DFT results

Compound & Symmetry & System & Functional & Remark & Result & expt. \\
\hline
Nb$_{2}$Ca$_{3}$O$_{8}$ & R$\bar{3}$m & - & DFT-PBEsol & doubtful & hole effective mass (harmonic mean over directions) 1.847 mₑ & - \\
CaAgAsS$_{4}$ & I$\bar{4}$ & - & GW (G0W0@r²SCAN) & - & calculated energy gap 3.05 eV & - \\
La2Zn4AlGa3 & C222 & - & r²SCAN+SOC & doubtful & DOS near E$_{F}$ (about ±0.2 eV) 0.331 states/eV per atom & - \\
HgAg$_{2}$GeSSe$_{3}$ & Cm & +1% biaxial strain in (001), no Poisson relaxation & DFT-PBEsol & - & lowest zone-center optical phonon frequency (negative if imaginary) 22.52 1/cm & - \\
Mg2GeSe4 & Fd-3m & - & DFT (r2SCAN) & - & cell length a 10.89 angstrom; crystallographic density D$_{x}$ 4.498 g cm⁻³; ⟨d$_{NN}$⟩ 2.490 angstrom; shortest bond length from Ge to its first coordination sphere 2.409 angstrom; longest Ge bond length in the first coordination shell 2.409 angstrom & - \\
SnZnAg$_{2}$S$_{4}$ & I$\bar{4}$2m & under biaxial strain of +1% in the (001) plane & hybrid DFT (HSE06) & - & calculated E$_{g}$ (direct) 1.366 eV; strain energy E$_{s}$ 0.888 meV per atom; average in-plane stress (tensile positive) 0.606 GPa & - \\
Al$_{3}$CuAgNiZr$_{3}$ & P$\bar{6}$ & - & DFT-PBEsol & doubtful & ρ$_{ph}$(300 K) in the ab plane 185.1 uOhm cm; ρ$_{ph}$(300 K) along c 53.32 uOhm cm; λ$_{ep}$ 0.414; 300 K electron mean free path 3.270 nm & - \\
ZnAu$_{2}$MgBa & I$\bar{4}$m2 & - & DFT (r2SCAN) & - & bulk resistivity at room temperature 18.7 uOhm cm & - \\
ZnN$_{2}$F$_{2}$ & C2/m & pressure: 1 GPa & rVV10 & - & lowest zone-center optical phonon frequency (negative if imaginary) 70.93 1/cm & - \\
Ga$_{2}$IrRuY & I$\bar{4}$m2 & - & DFT-PBEsol & - & volume 17.5 Å³ per atom & - \\
SnGeSeTe & R3m & under biaxial strain of +1.5% in the (0001) plane & WC & - & calculated energy gap 0.46 eV & - \\
VW$_{3}$ & Fm$\bar{3}$m & - & hybrid DFT (HSE06) & - & volume 15.1 Å³ per atom & - \\
RbICl$_{2}$ & P6$_{3}$/mmc & - & PET-OMAD-S+D3(BJ) (machine-learned potential) & - & formation energy per atom -1.28 eV atom⁻¹ & RbICl2 (Pnma): formation enthalpy -491.3 kJ/mol (powder, reaction calorimetry with aqueous silver nitrate) \\
NiPTe & P3m1 & - & r²SCAN+rVV10 & - & DOS near E$_{F}$ (about ±0.2 eV) 0.370 states/eV per atom; mean magnitude of the group velocity on the Fermi surface 7.759 10⁵ m/s & - \\
AlB2-type ZrB$_{2}$ & - & +6.75% shear, axes [11$\bar{2}$0] and [1$\bar{1}$00] & DFT (LDA) & - & DOS near E$_{F}$ (about ±0.2 eV) 0.100 states/eV per atom; strain energy E$_{s}$ 38.75 meV per atom; shear component of the stress tensor 18.44 GPa & - \\
MgZn2O3 & P63mc & - & MGGAC & - & calculated energy gap 2.00 eV & MgZn2O3 (alloy, P63mc): band gap 3.99 eV (film, optical transmission) \\